Calculated properties

[DFT-r2SCAN] NaB6 (Pm-3m, no. 221): calculated band gap = 0.0 eV
[DFT-r2SCAN] MnCr2O4 (Fd-3m), (100) surface (remark: on (100), next to Cr): dissociation barrier of adsorbed H2 (r2SCAN) = 2.64 eV, r²SCAN barrier height Eb for dissociative chemisorption of gaseous H2 = 2.47 eV, r2SCAN energy of H2 fragments coadsorbed on neighboring sites = 2.10 eV, H2 dissociation TS energy (r2SCAN) = 2.47 eV
[DFT-r2SCAN] ScPd5Sb(113) surface (P4/mmm, no. 123): specific surface energy = 1.4 J/m2
[r2SCAN+U] Sr7Cu8MgO16 (C2/m, no. 12): bulk modulus B = 122 GPa
[the study of adsorption in BEEF-vdW (on RPBE's structures)] Hf5Pt (P4/mmm), (103) surface, slab: large: BEEF-vdW ensemble uncertainty in the O adsorption energy = 0.24 eV
[r2SCANh] Ba7ZnSn12O32 (Cm, no. 8): calculated band gap including spin-orbit coupling = 3.34 eV, crystallographic density Dx = 5.89 g/cm^3, E_hull (compound itself excluded from the hull) = 66 meV atom⁻¹
[DFT-r2SCAN] TmRuSn2 (Cmcm): bulk modulus B = 112 GPa
[the study of adsorption in BEEF-vdW (on RPBE's structures)] Fe3CoAl4 (P4/mmm), (104) surface: BEEF-vdW ensemble uncertainty in the H adsorption energy = 0.06 eV, BEEF-vdW ensemble uncertainty in the S adsorption energy = 0.15 eV, σ_BEEF-vdW(ΔE_ads(H) − ΔE_ads(S)) = 0.12 eV
[DFT-r2SCAN] B2 YCu: bulk modulus B = 75 GPa [experiment: bulk modulus 70.5 GPa (single crystal, from single-crystal elastic constants)]
[DFT-r2SCAN] TbPt2Be2 (P4/nmm, no. 129): formation energy from the elements = -1.0 eV per atom
[the study of a defect (r2SCAN, against HSE06's band edges)] GeO (P212121), interstitial Se: ΔHf of the defect at EF = E_VBM + Eg/2 in its most favorable growth limit = 2.71 eV, interstitial formation energy at mid-gap (elemental reference) = 2.23 eV
[r2SCAN+rVV10] Ti7VS24 (Cm, no. 8) (remark: the magnetic order is undecided): total magnetic moment per atom = 0.0 μB per atom
[DFT-r2SCAN] Ca4RhZn3 (Pmm2, no. 25): crystallographic density Dx = 3.80 g/cm^3, E_hull (compound itself excluded from the hull) = 21 meV atom⁻¹, crystal binding energy relative to isolated atoms = 2.60 eV per atom, DOS at EF = 0.57 per eV per atom
[DFT-r2SCAN] W11Cr5 (Pm, no. 6): calculated band gap = 0.0 eV
[r2SCAN+rVV10] K2In7Bi (P-4m2, no. 115): formation energy from the elements = -0.2 eV per atom
[DFT-r2SCAN] zinc-blende BeO: crystallographic density Dx = 3.04 g/cm^3, E_hull (compound itself excluded from the hull) = 7 meV atom⁻¹, crystal binding energy relative to isolated atoms = 6.29 eV per atom [experiment: BeO (P63mc): density 3000 kg/m³ (300 K), cohesive energy 1170 kJ/mol (enthalpy of atomization)]